Simulation summary

Within HSE06 hybrid DFT, zinc-blende GaP (F-43m) is found to have a calculated direct band gap of 2.79 eV. As measured, GaP (F-43m) has a smallest direct gap of 2.78 eV (E0 end point of the alloy series).